Computed values

* ordered PbHf0.5Ti0.5O3 (space group P4/mmm): DFT (PBEsol) (remark: without LO-TO splitting) top zone-centre optical mode 751 cm⁻¹
* ordered CaMg1.75Zn0.25 (space group Amm2), -1% isotropic strain within the (001) plane: DFT-LDA D(E) averaged from about 0.4 eV below to about 0.4 eV above E_F 0.640 states/eV per atom, avg. in-plane stress (+ = tension) -0.843 GPa
* NbMoGa10 (space group R-3), same cell size and shape as NbMoAl10: DFT (PBEsol) D(E) averaged from about 0.4 eV below to about 0.4 eV above E_F 0.245 states/eV per atom
* RbTlF4 (space group P4/mbm): PET-MAD-S 1.6 (machine-learned potential) V/N 19.0 A^3/atom
* ordered Hf0.5Zr0.5GeO4 (space group C222): HSEsol computed electronic band gap 4.68 eV
* L12 Ni3Ge (space group Pm-3m): DFT (PBEsol) (remark: doubtful) D(E) averaged from about 0.2 eV below to about 0.2 eV above E_F 0.500 states/eV per atom
* La3NbO7 (space group Cmcm), +2.4% [100] uniaxial strain: PET-MAD-S 1.6 (machine-learned potential) V/N 14.9 A^3/atom [observed: unstrained La3NbO7 (Cmcm): volume = 15.01 Å³/atom (diffraction)]
* Mg3ReH7 (space group P63/mmc): PET-OMat-S (machine-learned potential) V/N 9.8 A^3/atom
* Hf3MoC4 (space group R-3m), under biaxial strain of +2.25% in the (0001) plane, other dimensions fixed: PET-MAD-S 1.6 (machine-learned potential) ΔE vs. the undeformed cell 21.95 meV atom⁻¹, avg. in-plane stress (+ = tension) 12.45 GPa
* In4AsN3 (space group P-43m), +2.25% [111] uniaxial strain: DFT-LDA lowest optical phonon frequency at Γ (imaginary shown as negative) 82.71 cm⁻¹
* Cu2AlGaO4 (space group Imm2), -1% biaxial strain in the (001) plane: DFT (r2SCAN) lattice constant a 2.877 Å, b-axis length 22.55 Å, c-axis length 5.083 Å, volumetric mass density 5.798 g/cm^3, average nearest-neighbor distance ⟨d_NN⟩ 1.866 Å, smallest first-neighbour distance of copper 1.840 Å
* Ru3Ga2Sb2 (space group C2/m): DFT (PBE) V/N 19.1 A^3/atom